DFT results

Q: What does GGA-PBE give for O4VW (space group Pmma, no. 51) (ferromagnetic)?
A: The E_form is -1.99 eV atom⁻¹.

Experimentally, unstrained BiVO4 (C2/c) has a highest zone-centre phonon of 831 cm⁻¹ (295 K, Raman scattering).
Task: estimate the GGA-PBE result for bismuth vanadate (space group Cmmm, no. 65) (in the unit cell of BiNbO4) (remark: without LO-TO splitting).
Answer: highest Γ-point phonon frequency 599 cm^-1

Q: What does r2SCAN meta-GGA give for CdEr (space group Pm-3m, no. 221)?
A: The volume per atom is 25.6 Å³ per atom.

Q: What does HSE06 hybrid DFT give for InAl4Sb5 (space group Cm)?
A: The computed lowest direct bandgap is 1.912 eV.

In the lab, InP (Fm-3m) shows a bulk modulus of 130 GPa (NaCl, high-pressure phase, extrapolated to zero pressure, ADXD).
Task: estimate the GGA-PBE result for rock-salt indium phosphide.
Answer: bulk modulus K 74 GPa

Task: estimate the optB88-vdW result for MoNbSe3Te (space group P3m1, no. 156).
Answer: volume per atom 23.4 Å³ per atom

Q: What does GGA-PBE give for Mn5Sn2Ti (space group Amm2, no. 38) (remark: doubtful)?
A: The E_form is 0.00 eV atom⁻¹.

Q: What does r2SCAN meta-GGA give for TiTaNbN3 (space group Imm2) (+0.5% uniaxial strain along [010])?
A: The longest Ti–neighbour distance in the first coordination sphere is 2.190 angstrom and the average lateral strain is -0.109 %.

In the lab, MgCl2 (CdCl2 type, R-3m) at ambient pressure shows a = 3.641 Å. In the lab, MgCl2 (rhombohedral, R-3m) at ambient pressure shows a density of 2.32 g/cm³.
Task: estimate the PBE+D3(BJ) result for alpha-magnesium chloride (space group R-3m, no. 166) (under an applied pressure of 1 GPa).
Answer: lattice constant a 3.591 angstrom, c lattice constant 17.08 angstrom, crystal density 2.487 g/cc, avg. NN distance r_NN 2.488 angstrom, shortest Cl nearest-neighbour distance 2.488 angstrom and longest Cl–neighbour distance in the first coordination sphere 2.488 angstrom

Task: estimate the rev-vdW-DF2 result for Ge2Si (space group I4/mmm).
Answer: average Fermi velocity 11.02 10⁵ m/s

Task: estimate the MACE-MPA-0 (machine-learned potential) result for ErAl2 (space group Fd-3m).
Answer: E_form -0.51 eV atom⁻¹

Task: estimate the r2SCAN meta-GGA result for AlInN3Sc (space group P3m1, no. 156) (+1.5% [11-20] uniaxial strain).
Answer: volume per atom 10.8 Å³ per atom

Q: What does r2SCAN meta-GGA give for InP4Y3 (space group Pm-3m, no. 221)?
A: The volume per atom is 22.7 Å³ per atom.

Q: What does HSE06 hybrid DFT give for O6RuSr2Ta (space group P4/mmm, no. 123)?
A: The net spin moment is 0.11 Bohr magnetons per atom.

Q: What does SevenNet-0+D3(BJ) (machine-learned potential) give for InO3Sc (space group C2/m, no. 12) (remark: without LO-TO splitting)?
A: The highest Γ-point phonon frequency is 638 cm^-1.

Task: estimate the GGA-PBEsol result for RuNbO4 (space group Cmmm) (-1% biaxial strain in the (001) plane).
Answer: longest Nb–neighbour distance in the first coordination sphere 2.012 angstrom and ε_⊥ (normal to the (001) plane) 0.877 %

Task: estimate the GGA-PBEsol result for Co2In9K (space group P6/mmm, no. 191) ((10-10) in-plane biaxial strain of -1.5%).
Answer: DOS within ~0.4 eV of E_F 0.303 states/eV per atom, ΔE vs. the undeformed cell 3.936 meV per atom and average in-plane normal stress (+ tensile, − compressive) -1.641 GPa

In experiments on unstrained CsFeS2 (Immm), the volume is 28.79 Å³/atom (diffraction).
Task: estimate the MACE-MPA-0 (machine-learned potential) result for CsFeS2 (space group Immm) (+1.5% uniaxial strain along [010]).
Answer: volume per atom 27.2 Å³ per atom

Q: What does MACE-MPA-0 (machine-learned potential) give for Cd2CoGa3Ho (space group P-4m2, no. 115) ((001) in-plane biaxial strain of +1.5%)?
A: The volume per atom is 19.8 Å³ per atom.

Task: estimate the GFN1-xTB (tight binding) result for SSe7W4 (space group P3m1, no. 156).
Answer: volume per atom 18.6 Å³ per atom

Q: What does revPBE give for BiNaNbO6Sn (space group F-43m, no. 216)?
A: The DOS within ~0.2 eV of E_F is 0.176 states/eV per atom.

Q: What does GFN1-xTB (tight binding) give for As3Ga5InP3 (space group Pm, no. 6) (uniaxial strain ∥ [100]: -4.5%, transverse dimensions constant)?
A: The ΔE vs. the undeformed cell is 17.34 meV per atom and the σ_uniaxial (tensile > 0) is -5.471 GPa.

Task: estimate the WC result for BiMgReSb (space group I4/mmm, no. 139) (under an applied pressure of 3 GPa).
Answer: computed band gap E_g 0.00 eV

Q: What does r2SCAN meta-GGA give for AlBMo MAB phase (space group Cmcm, no. 63) (under an applied pressure of 15 GPa)?
A: The longest Al–neighbour distance in the first coordination sphere is 2.263 angstrom and the volume change is -5.718 %.

Q: What does GGA-PBE give for Ga3N2P (space group P3m1, no. 156) ((0001) biaxial strain, ε_∥ = -3%, ε_⊥ = 0)?
A: The DOS within ~0.4 eV of E_F is 0.070 states/eV per atom, the ΔE vs. the undeformed cell is 26.92 meV per atom and the average in-plane normal stress (+ tensile, − compressive) is -10.08 GPa.

Q: What does r2SCAN meta-GGA give for Ga3InN5Y (space group Imm2, no. 44)?
A: The crystal density is 7.168 g/cc, the avg. NN distance r_NN is 2.144 angstrom, the lattice constant a is 3.113 angstrom, the cell length b is 4.598 angstrom, the c lattice constant is 15.63 angstrom and the ⟨d_NN⟩ (Ga site, 6-fold coordination) is 2.183 angstrom.

Q: What does r2SCAN meta-GGA give for HfO10Zr4 (space group Immm, no. 71) (under an applied pressure of 6 GPa)?
A: The average electron effective mass is 0.87 m0.

In the lab, unstrained SiC (phase not stated) shows an electron mass of 0.6 m_e (mean value).
Task: estimate the r²SCAN+rVV10 result for 51R-silicon carbide (uniaxial strain ∥ [0001]: +1.5%, transverse dimensions constant).
Answer: average electron effective mass 0.48 m0

Q: What does Stillinger-Weber (force field) give for Zn5Se4Te (space group I-4m2) (-2% biaxial strain in the (100) plane)?
A: The volume per atom is 23.4 Å³ per atom.

In experiments on InN (P63mc), the formation enthalpy is -4.2 kcal/mol, or -0.0911 eV/atom (298 K).
Q: What does GGA-PBE give for rock-salt indium nitride?
A: The E_form is 0.30 eV atom⁻¹.

When NiTi (Pm-3m) is measured, the bulk modulus is 140 GPa (B2).
Q: What does GGA-PBEsol give for B2 NiTi (space group Pm-3m, no. 221)?
A: The bulk modulus K is 174 GPa.

Q: What does PET-OMAD-S (machine-learned potential) give for ScGeSbTe4 (space group I-4m2) (+1.5% biaxial strain in the (001) plane)?
A: The volume per atom is 30.2 Å³ per atom.